DFT results

[DFT (PBEsol)] L10 PdZn (space group No. 123), +1.6% uniaxial strain along [001]: lattice constant a = 2.833 Å, lattice constant c = 3.426 Å, density = 10.37 g/cm³, mean distance to the nearest neighbour = 2.636 Å, shortest distance from Pd to its first shell of neighbours = 2.636 Å, longest distance from Pd to its first shell of neighbours = 2.833 Å; vs experiment: unstrained PdZn (P4/mmm): a = 2.899, c = 3.346 Å (diffraction)
[MACE-MPA-0 (machine-learned potential)] H₂MnO₂, two-dimensional crystal, +2% biaxial strain in its plane (remark: without LO-TO splitting): highest zone-center phonon frequency = 3719 cm-1
[DFT (PBE)] MnFe₂CoPd₂ (space group No. 10): volume = 13.5 Å³/atom
[PET-OMAD-S (machine-learned potential)] In₃Ga₂AlP₆ (space group No. 8), +2.25% biaxial strain in the (001) plane: energy relative to the unstrained cell = 7.132 meV/atom, mean in-plane stress, positive in tension = 2.211 GPa
[DFT (r2SCAN)] HfTi₃Si₂Ge₂ (space group No. 6), -2.4% uniaxial strain along [100]: density of states within about 0.2 eV of the Fermi level = 0.260 states/eV per atom, energy relative to the unstrained cell = 7.718 meV/atom, uniaxial stress, positive in tension = -6.494 GPa
[PET-OMat-S+D3(BJ) (machine-learned potential)] ordered InSe₀.₅S₀.₅ (space group No. 187): lowest optical phonon at the zone centre (negative if imaginary) = 18.89 cm⁻¹
[DFT (PBEsol)] Ta₂O₅ (space group No. 59): mean electron effective mass = 0.41 m_e
[SCAN] tetragonal CsO₂: density of states within about 0.2 eV of the Fermi level = 2.290 states/eV per atom, mean Fermi velocity = 0.940 10⁵ m/s
[DFT (PBEsol)] FeSi-type CoSi: lattice constant a = 4.386 Å, density = 6.849 g/cm³, mean distance to the nearest neighbour = 2.298 Å; vs experiment: a = 4.447 Å (FeSi type (B20), X-ray diffraction), density 6.65 g/cm³ (cubic)
[GFN1-xTB (tight binding)] γ-CuI (space group No. 216), -2% biaxial strain in the (111) plane: theoretical smallest direct gap = 2.667 eV; vs experiment: unstrained CuI (F-43m): band gap 3.0 eV (approximate)
[DFT (PBEsol)] InScAl₂N₄ (space group No. 8), on the lattice of InGaAl2N4: theoretical smallest direct gap = 2.617 eV
[DFT (PBE)] CoAg (space group No. 187), spins ferromagnetic: formation energy = 0.45 eV/atom
[PBE+D3] matlockite-type BaFBr: theoretical smallest direct gap = 5.210 eV; vs experiment: band gap 8.3 eV (excitation spectrum threshold)
[DFT (PBEsol)] NbMo₇N₈ (space group No. 156): density of states within about 0.4 eV of the Fermi level = 0.442 states/eV per atom
[PET-OMat-S (machine-learned potential)] Hf₃Ag₃Sn₂ (space group No. 99): formation energy = -0.16 eV/atom
[DFT (PBEsol)] EuGeN₂ (space group No. 156), +2% biaxial strain in the (0001) plane: volume = 15.6 Å³/atom